First-principles data

1. orthorhombic TiMoCo intermetallic (space group Amm2, No. 38): PBE net spin moment 0.1 μB per atom
2. trigonal NiCuAl2 intermetallic (space group P3m1, No. 156): PBEsol mean atomic volume 13 Å³/atom
3. Hf2TiS6 (hafnium titanium sulfide), 2D sheet, +1% in-plane biaxial strain: PET-MAD-S 1.6 (machine-learned potential) ΔE vs. the undeformed cell 1.940 meV/atom, mean in-plane 2D stress (positive = tensile) 0.822 N/m
4. rhombohedral CdZnSi2O6 (space group R3, No. 146): PBEsol ΔHf -2.2 eV per atom
5. alpha-copper(I) tetrachloroaluminate, +4.5% shear deformation between [001] and [110]: PBEsol+D3(BJ) hole eff. mass (directional harmonic avg.) 2.518 m₀
6. rhombohedral ordered Sc0.5In0.5N (space group R-3m, No. 166), (0001) biaxial strain, ε = -3.6%: PET-OMat-S (machine-learned potential) mean atomic volume 12 Å³/atom
7. CuSnF6 (space group R-3): PBE mean atomic volume 14 Å³/atom [expt.: volume = 13.12 Å³/atom (diffraction)]
8. monoclinic Al6Sb5As (space group Pm, No. 6): PET-OMAD-S (machine-learned potential) (remark: without LO-TO splitting) maximum zone-center phonon frequency (no LO-TO splitting) 342 cm⁻¹